compound, symmetry, system, experiment, theory, remark, result
AlCoMnTa, F-43m, -, -, DFT-PBE, -, volume 13.1 Å³ per atom
wurtzite ZnS, P63mc, -, volume = 19.81 Å³/atom (diffraction), DFT-PBE, -, volume 20.2 Å³ per atom
Sn2PNCl2, -, sheet, -, DFT-PBEsol, doubtful, ionization energy 5.70 eV
FeBi2AlO6, R3, keeping the ScBi2FeO6 lattice, -, DFT-PBEsol, doubtful, hole mass (harmonic mean over directions) 5.309 m_e
Ta2O5, Cm, [001] axis strained uniaxially by +0.8%, unstrained Ta2O5 (Pmmm): volume = 12.73 Å³/atom (diffraction), SevenNet-0 (machine-learned potential), -, volume 13.3 Å³ per atom
ZrHfGe2O8, I-4m2, -, -, DFT-PBE, -, volume 12.0 Å³ per atom
RhAl2, P4/mmm, shear strain of +4.5% between the [100] and [001] directions, -, PET-OMat-S (machine-learned potential), without LO-TO splitting, highest zone-center phonon 371 cm⁻¹
Ba3NiRhO6, R-3c, -, -, PBE+U, -, largest spin moment on one atom 1.760 μB
Mo2S3Te, P3m1, -, -, DFT-PBE, doubtful: it includes the strain energy of another functional's geometry, formation energy -0.68 eV per atom
dhcp Al, P63/mmc, (0001)-plane biaxial strain: +2%, -, PW91, -, density of states within about 0.2 eV of the Fermi level 0.425 states/eV per atom; mean Fermi velocity 12.75 10⁵ m/s
SnGeSi2O8, P1, (001)-plane biaxial strain: -1.2%, -, DFT-PBEsol, -, volume 15.1 Å³ per atom
2H-ScCuO2, -, -, "ScCuO2 (3-layer polytype, R-3m): optical gap = 3.88 eV (powder, UV-vis absorption spectra)", HSEsol, -, calculated smallest direct gap 3.804 eV
antifluorite Mg2Ge, -, -, "hole mass = 0.31 m_e (CaF2 type, two degenerate upper valence bands, single value), melting point = 1115 °C (cubic)", DFT (r2SCAN), -, hole mass (harmonic mean over directions) 0.201 m_e; melting point 1457 K
CaBe3O4, I-42m, -, -, DFT (r2SCAN), doubtful, hole mass (harmonic mean over directions) 4.306 m_e
Ta2S5, Pmmn, -, -, MACE-MPA-0 (machine-learned potential), doubtful: it relaxed to a cell whose proportions differ from the given one's by over 8%, volume 30.4 Å³ per atom
Nb2CN, Pmmm, P4/mmm order, -, SevenNet-l3i5 (machine-learned potential), -, energy relative to the Pmm2 order 23.65 meV/atom